DFT results

We ran DFT-r2SCAN on NdNiSn in Pnma and found that its cell volume per atom is 21.7 Å^3/atom. Experiment gives NdNiSn (Pnma) a volume of 21.29 Å³/atom (diffraction).

When CsCl-type OsHf is calculated with DFT-r2SCAN, the cell volume per atom is 17.1 Å^3/atom. As measured, it has a volume of 16.99 Å³/atom (diffraction).

We ran r2SCAN+rVV10 on CdHg4Te5 in No. 119 and found that its cell volume per atom is 34.7 Å^3/atom.

We ran r2SCAN+U on Mn3Ca4SbO12 in No. 2 and found that its cell volume per atom is 11.0 Å^3/atom.

We ran DFT-r2SCAN on Zn2CuTb in No. 63 and found that its cell volume per atom is 17.2 Å^3/atom.

When cesium zirconium phosphate in No. 167 is calculated with DFT-r2SCAN, the cell volume per atom is 14.9 Å^3/atom. When it is measured, the volume is 14.69 Å³/atom (diffraction).

We ran DFT-r2SCAN on V48ON30 in No. 148 (no spin) and found that its cell volume per atom is 9.8 Å^3/atom.

When Cu3Au-type SnPt3 is calculated with r2SCAN+rVV10, the cell volume per atom is 16.1 Å^3/atom. In the lab, it shows a volume of 16.00 Å³/atom (diffraction).

When K2AuGa in P4/nmm is calculated with r2SCAN+rVV10, the cell volume per atom is 35.4 Å^3/atom.

When FeHg4Ag8Ge3O16 in No. 5 is calculated with DFT-r2SCAN, the cell volume per atom is 14.7 Å^3/atom.

We ran DFT-r2SCAN on Cu3PS4 in Pmn21 and found that its cell volume per atom is 17.1 Å^3/atom. Experimentally, Cu3PS4 (Pmn21) has a volume of 17.52 Å³/atom (diffraction).

We ran r2SCAN+rVV10 on Hf2Y2O5Se2 in No. 139 and found that its cell volume per atom is 17.1 Å^3/atom.